Simulation summary

PbMg₃Se₄ in Pm3̄m
functional: PBEsol
density of states within about 0.4 eV of the Fermi level: 0.049 states/eV per atom
shear modulus (Hill average): 36.36 GPa
Young's modulus (Hill average): 90.76 GPa
energy of mixing from PbSe and MgSe in the Fm-3m structure: 106.1 meV/atom
Poisson's ratio (Hill average): 0.248
longitudinal speed of sound in a polycrystal: 4.476 km/s

9R lithium in R3̄m
functional: PBE
density of states within about 0.4 eV of the Fermi level: 0.472 states/eV per atom
Drude plasma energy (mean over directions): 6.508 eV
Drude plasma energy (in the basal plane): 6.428 eV
Drude plasma energy (along c): 6.666 eV
resistivity times mean free path, ρλ (mean over directions): 9.626 10⁻¹⁶ Ω m²
resistivity times mean free path, ρλ (in the basal plane): 9.745 10⁻¹⁶ Ω m²
expt.: Li (Im-3m): plasma energy = 6.4 eV (by fitting optical data)

LaLi in P4/mmm
functional: PBEsol
density of states within about 0.4 eV of the Fermi level: 1.322 states/eV per atom
shear modulus (Hill average): 11.70 GPa
Young's modulus (Hill average): 30.35 GPa
highest zone-centre vibration of the computed cell: 320.2 cm⁻¹
Poisson's ratio (Hill average): 0.297
longitudinal speed of sound in a polycrystal: 3.049 km/s

hcp aluminum in P6₃/mmc
functional: PBE
density of states within about 0.4 eV of the Fermi level: 0.415 states/eV per atom

OsC2 in Immm, on the lattice of OsB2
functional: LDA
density of states within about 0.4 eV of the Fermi level: 0.326 states/eV per atom

BiLaSr in Imm2
functional: r2SCAN+rVV10
density of states within about 0.4 eV of the Fermi level: 0.996 states/eV per atom

AlB2-type magnesium diboride
functional: PBEsol
density of states within about 0.4 eV of the Fermi level: 0.233 states/eV per atom
shear modulus (Hill average): 121.5 GPa
Young's modulus (Hill average): 288.0 GPa
elastic constant C11: 443.5 GPa
elastic constant C12: 47.19 GPa
elastic constant C13: 44.95 GPa
expt.: shear modulus = 115.6 GPa (polycrystal, 295 K, resonant ultrasound spectroscopy), Young's modulus = 273.5 GPa (ceramic, resonant ultrasound spectroscopy)

CsCl-type SiRu in Pm-3m
functional: PBE
density of states within about 0.4 eV of the Fermi level: 0.171 states/eV per atom

MoAl₂ in I4/mcm, lattice fixed to that of Al₂Cu
functional: PBEsol
density of states within about 0.4 eV of the Fermi level: 0.638 states/eV per atom

IrAg₃ in Pm3̄m
functional: TPSS
density of states within about 0.4 eV of the Fermi level: 0.749 states/eV per atom
energy of mixing from Ir and Ag in the Fm-3m structure: 403.3 meV/atom

B2 CoAl in Pm-3m
functional: PBE
density of states within about 0.4 eV of the Fermi level: 0.426 states/eV per atom

BiNiSe in P2₁3, lattice fixed to that of PtBiSe
functional: AM05
density of states within about 0.4 eV of the Fermi level: 0.601 states/eV per atom

ordered Mg₀.₂₅Cd₀.₇₅Ag in Im3̄m
functional: LDA
density of states within about 0.4 eV of the Fermi level: 0.251 states/eV per atom

L12 ScAl3 in Pm-3m
functional: optB88-vdW
density of states within about 0.4 eV of the Fermi level: 0.343 states/eV per atom

rock-salt tin antimonide in Fm3̄m
functional: PBEsol
density of states within about 0.4 eV of the Fermi level: 0.489 states/eV per atom
elastic constant C11: 130.6 GPa
highest zone-centre vibration of the computed cell: 127.4 cm⁻¹

molybdenum
functional: MS2
density of states within about 0.4 eV of the Fermi level: 0.605 states/eV per atom

AlRu₄Si₃ in Im3̄m
functional: PBEsol
density of states within about 0.4 eV of the Fermi level: 0.248 states/eV per atom
shear modulus (Hill average): 123.5 GPa
Young's modulus (Hill average): 321.0 GPa
highest zone-centre vibration of the computed cell: 375.4 cm⁻¹
Poisson's ratio (Hill average): 0.299
longitudinal speed of sound in a polycrystal: 7.070 km/s

rock-salt hafnium nitride in Fm3̄m
functional: LDA
density of states within about 0.4 eV of the Fermi level: 0.296 states/eV per atom

IrPt in P4/mmm
functional: LDA
density of states within about 0.4 eV of the Fermi level: 1.300 states/eV per atom

TlCd in P4/mmm
functional: LDA
density of states within about 0.4 eV of the Fermi level: 0.402 states/eV per atom

RhAgSc₂ in P4/mmm
functional: LDA
density of states within about 0.4 eV of the Fermi level: 0.698 states/eV per atom
energy of mixing from ScRh and ScAg in the Pm-3m structure: 52.79 meV/atom

Ti2NbB6 in R-3m
functional: r2SCAN
density of states within about 0.4 eV of the Fermi level: 0.223 states/eV per atom

ScZr₃N₄ in Pm3̄m
functional: PBE
remark: doubtful
density of states within about 0.4 eV of the Fermi level: 0.287 states/eV per atom

ScHfB₄ in Pmmm
functional: LDA
density of states within about 0.4 eV of the Fermi level: 0.197 states/eV per atom

Nb6SnPb in Pm-3
functional: r2SCAN
remark: doubtful
density of states within about 0.4 eV of the Fermi level: 0.981 states/eV per atom

Al₆TiTa in Cmmm
functional: r2SCAN
density of states within about 0.4 eV of the Fermi level: 0.293 states/eV per atom

CdMg₂ in Cmcm
functional: PBEsol
density of states within about 0.4 eV of the Fermi level: 0.288 states/eV per atom
highest zone-centre vibration of the computed cell: 256.8 cm⁻¹
energy of mixing from Cd and Mg in the P63/mmc structure: -90.76 meV/atom

L12 Pd₃Cu
functional: PBEsol
density of states within about 0.4 eV of the Fermi level: 0.925 states/eV per atom
shear modulus (Hill average): 61.27 GPa
Young's modulus (Hill average): 166.4 GPa
highest zone-centre vibration of the computed cell: 237.1 cm⁻¹
energy of mixing from Pd and Cu in the Fm-3m structure: -67.81 meV/atom
Poisson's ratio (Hill average): 0.358

SnInNb₆ in Pm3̄
functional: rev-vdW-DF2
density of states within about 0.4 eV of the Fermi level: 1.283 states/eV per atom

Ga₂Ca in P6₃/mmc
functional: PBEsol
density of states within about 0.4 eV of the Fermi level: 0.154 states/eV per atom

fcc Ir in Fm-3m
functional: r2SCAN
density of states within about 0.4 eV of the Fermi level: 0.898 states/eV per atom

AuRhMg₂ in P4/mmm
functional: r2SCAN
density of states within about 0.4 eV of the Fermi level: 0.306 states/eV per atom